AlRu4Ti3 (space group Pmmm, orthorhombic)
functional: r2SCAN
bulk modulus: 229 GPa

Nb4C2SiGe (space group P-6m2, hexagonal)
functional: PET-OMAD-S (machine-learned potential)
bulk modulus: 189 GPa

PbHgTe2 (space group P4/mmm, tetragonal)
functional: r2SCAN
bulk modulus: 43 GPa

GaRh5Y6 (space group Immm, orthorhombic)
functional: MACE-MPA-0 (machine-learned potential)
bulk modulus: 95 GPa

LaWN2 (space group C2/m)
functional: PBEsol
remark: doubtful: it relaxed to a cell whose proportions differ from the given one's by over 8%
bulk modulus: 204 GPa

InPtTa (space group F-43m, cubic)
functional: PET-OMat-S (machine-learned potential)
bulk modulus: 156 GPa

Hf4InGaC2 (space group C2/m)
functional: PET-OMat-S (machine-learned potential)
bulk modulus: 134 GPa

Ga4Ti2Ca (space group I4/mmm, tetragonal)
functional: PBEsol
bulk modulus: 89 GPa

In4IrCu (space group P4/mmm, tetragonal)
functional: HSE06
bulk modulus: 86 GPa

InAl2Cu4BS8 (space group C2, monoclinic)
functional: PET-OMAD-S (machine-learned potential)
bulk modulus: 86 GPa

Hg3STe2 (space group Imm2, orthorhombic)
functional: Stillinger-Weber (force field)
bulk modulus: 48 GPa

Ta2Pt (space group I4/mcm)
functional: PBEsol
bulk modulus: 255 GPa

HfTl2Cl4I2 (space group C2/m, monoclinic)
functional: PBEsol
bulk modulus: 14 GPa

Ag2Te2S (space group C2/m, monoclinic)
functional: PET-OMAD-S (machine-learned potential)
bulk modulus: 51 GPa

AgSbH4F2 (space group I4/mmm, tetragonal)
functional: SevenNet-0 (machine-learned potential)
bulk modulus: 21 GPa

Ga5BN6 (space group P-62m, hexagonal)
functional: r2SCAN+rVV10
bulk modulus: 111 GPa

CuAgO2 (space group I4122)
functional: LDA
bulk modulus: 158 GPa
experiment: CuAgO2 (C2/m): bulk modulus = 118.2 GPa (high-pressure X-ray powder diffraction to 36 GPa)

Ga2Mo2Hf (space group P4/mbm, tetragonal)
functional: PET-MAD-S 1.6 (machine-learned potential)
bulk modulus: 165 GPa

GaIn5NP4As (space group R3, rhombohedral)
functional: PET-OMAD-S (machine-learned potential)
bulk modulus: 71 GPa

InAl3Ga4Mn4 (space group Imm2, orthorhombic)
functional: MACE-MPA-0 (machine-learned potential)
bulk modulus: 80 GPa

HfNb2WC4 (space group Cm)
functional: PBEsol
bulk modulus: 319 GPa

NaO (space group P-6m2, hexagonal)
functional: WC
bulk modulus: 47 GPa

BiRhCa (space group Pnma, orthorhombic)
functional: PET-OMAD-S (machine-learned potential)
bulk modulus: 74 GPa

Ga3RuZr2 (space group P6_3/mmc, hexagonal)
functional: PBEsol
bulk modulus: 154 GPa